Formula & Space group & System & Theory & Volume per atom [A^3/atom] & measured \\
\hline
tetragonal BaAu₄Bi₄ & I4/m, No. 87 & - & HSEsol & 27 & - \\
cubic TiMo & Fd3̄m, No. 227 & - & rev-vdW-DF2 & 16 & - \\
trigonal InSeBr & P3m1, No. 156 & - & optB88-vdW & 29 & - \\
Li2HPS4 & P1 & -2% uniaxial strain along [100] & HSE06 & 19 & - \\
orthorhombic MgNiGe₂ & Cmcm, No. 63 & - & r²SCAN+rVV10 & 16 & - \\
hexagonal Ta₆AlGaP & P6̄, No. 174 & - & r²SCAN+D3(BJ) & 16 & - \\
orthorhombic MgCd₃Ga₅ & Fmm2, No. 42 & - & HSE06 & 20 & - \\
Ga3PAs2 & C2/m & C2/m order with 50% unlike pairs & PET-OMat-S (machine-learned potential) & 19 & - \\
Sc4SbTe4 & C2/m & +1% uniaxial strain along [001] & r²SCAN & 28 & - \\
orthorhombic ordered In₀.₅Al₃.₅NAs₃ & Pmm2, No. 25 & - & r²SCAN-L & 20 & - \\
hexagonal PbCdSe₂ & P6₃mc, No. 186 & -3% [112̄0] uniaxial strain & PET-OMAD-S (machine-learned potential) & 29 & - \\
tetragonal CO₂ & P4₂/mnm, No. 136 & at p = 4 GPa & PET-MAD-S 1.6+D3(BJ) (machine-learned potential) & 11 & CO2 (Pa-3) at ambient pressure: volume = 14.82 Å³/atom (150 K, diffraction) \\